AlYO₃ (P3m1) | PBEsol | static dielectric constant: 13.4; vs measured: AlYO3 (Pnma): static permittivity 15.7 (at microwave frequency)
Al₂Cu₂S₃Te (C2), +1.5% (100) biaxial strain | r²SCAN | static dielectric constant: 8.9
BaCdOPo (P63mc) | PBEsol (remark: doubtful) | static dielectric constant: 14.4
SnCaSr₂Te₄ (P2/m) | PBEsol | static dielectric constant: 19.3
AlInO2 (I4mm), -1% uniaxial strain along [110] | r2SCAN+D4 | static dielectric constant: 9.1
Rb2K2SeS (Pmn21), +1% biaxial strain in the (010) plane, other dimensions held | r²SCAN | static dielectric constant: 8.4
PSF₃ (Pmn2₁) | r2SCAN+D4 | static dielectric constant: 2.6
PbCsBr₃ (Cmcm), +1.2% (010) biaxial strain | PBEsol | static dielectric constant: 18.1; vs measured: unstrained PbCsBr3 (Pnma): static permittivity 20.5 (MHz dielectric measurement)